{"formula": "HfF2Br2", "sg": "Cmmm", "xc": "PBE+D3(BJ)", "lattice constant a [Å]": 4.132, "lattice constant b [Å]": 16.54, "lattice constant c [Å]": 4.129, "density [g/cm³]": 4.429, "mean distance to the nearest neighbour [Å]": 2.241}
{"formula": "TiGeO4", "sg": "P-421m", "case": "-1.5% biaxial strain in the (001) plane", "xc": "r²SCAN", "lattice constant a [Å]": 4.428, "lattice constant c [Å]": 5.949, "density [g/cm³]": 5.253, "mean distance to the nearest neighbour [Å]": 1.895, "shortest distance from Ti to its first shell of neighbours [Å]": 1.931, "longest distance from Ti to its first shell of neighbours [Å]": 1.962}
{"formula": "MgGeO2", "sg": "Cmc21", "xc": "r2SCAN+rVV10", "hole mass (harmonic mean over directions) [m_e]": 1.018}
{"formula": "SiN2O7", "sg": "P6_3/m", "xc": "PBEsol", "remark": "doubtful", "density of states within about 0.4 eV of the Fermi level [states/eV per atom]": 0.395}
{"formula": "SnPt2S2Te3Se", "case": "atomically thin sheet, uniaxial strain εxx = -1.2%, x ∥ shortest lattice vector", "xc": "r²SCAN", "remark": "doubtful", "hole mass (harmonic mean over directions) [m_e]": 0.632}
{"formula": "Y2NP", "sg": "R-3m", "case": "under uniaxial strain of +0.8% in the [1-100] direction", "xc": "PBEsol", "lattice constant a [Å]": 3.672, "lattice constant c [Å]": 18.48, "density [g/cm³]": 5.171, "mean distance to the nearest neighbour [Å]": 2.556, "shortest distance from Y to its first shell of neighbours [Å]": 2.496, "longest distance from Y to its first shell of neighbours [Å]": 2.737}
{"formula": "rock salt TiC", "xc": "GFN1-xTB (tight binding)", "volume [Å³ per atom]": 9.8, "experimental value": "volume 10.13 Å³/atom (diffraction)"}
{"formula": "LiVBr4", "sg": "I41md", "xc": "PBE", "remark": "doubtful", "density of states within about 0.4 eV of the Fermi level [states/eV per atom]": 0.525, "spin polarisation near the Fermi level [%]": 99.98}
{"formula": "novgorodovaite (CaCH2O3Cl)", "xc": "LDA", "remark": "doubtful", "electron effective mass [electron masses]": 3.53}
{"formula": "hcp Mg", "xc": "r²SCAN", "volume [Å³ per atom]": 22.4, "experimental value": "volume 23.24 Å³/atom (diffraction)"}
{"formula": "In3SbS3", "sg": "R3c", "xc": "PET-OMAD-S (machine-learned potential)", "formation energy [eV per atom]": -0.37}
{"formula": "AuPdNi2", "sg": "I-4m2", "xc": "PBE", "magnetic moment [μB per atom]": 0.35}
{"formula": "InS", "case": "atomically thin sheet, uniaxially strained in-plane by +3.2%, normal to a shortest lattice vector, remaining dimensions unchanged", "xc": "r²SCAN", "electron affinity [eV]": 4.60}
{"formula": "moissanite-6H (SiC)", "case": "(0001) biaxial strain, ε = +2%", "xc": "PBEsol", "strain normal to the (0001) plane [%]": -0.403}
{"formula": "InAu7O4", "sg": "C2/m", "xc": "r²SCAN", "remark": "doubtful", "electron effective mass [electron masses]": 0.38}
{"formula": "ThSb2", "sg": "P4/nmm", "case": "(110) biaxial strain, ε = +1.5%", "xc": "WC", "density of states within about 0.2 eV of the Fermi level [states/eV per atom]": 0.397}
{"formula": "WMoS2Te2", "sg": "P-6m2", "case": "(10-10) biaxial strain, ε = +1%", "xc": "rev-vdW-DF2", "energy relative to the unstrained cell [meV/atom]": 0.948, "mean in-plane stress, positive in tension [GPa]": 0.971}
{"formula": "CaMg2Sb2", "sg": "P-3m1", "case": "ε = +2.4% along [1-100], all other strain components zero", "xc": "PBEsol", "electron effective mass [electron masses]": 0.29}
{"formula": "Si5Ge2CSn2", "sg": "Imm2", "case": "at 1.5 GPa", "xc": "PET-MAD-S 1.6 (machine-learned potential)", "volume [Å³ per atom]": 20.5}
{"formula": "La2FeAlO6", "sg": "P4/mmm", "case": "at 3 GPa", "xc": "TPSS", "remark": "doubtful", "magnetic moment [μB per atom]": 0.23}
{"formula": "PbSnPSb", "sg": "R3m", "xc": "revPBE+D3(BJ)", "electron effective mass [electron masses]": 0.36}
{"formula": "Ag4FeNi3O8", "sg": "C2/m", "xc": "r²SCAN", "largest spin moment on one atom [μB]": 3.920}
{"formula": "ordered Sn0.5Si0.5C", "sg": "P3m1", "case": "(0001) biaxial strain, ε = -2.4%", "xc": "RPBE", "hole mass (harmonic mean over directions) [m_e]": 0.489}
{"formula": "Ca2ScTaO6", "sg": "Pmm2", "xc": "LDA", "formation energy [eV per atom]": -3.58}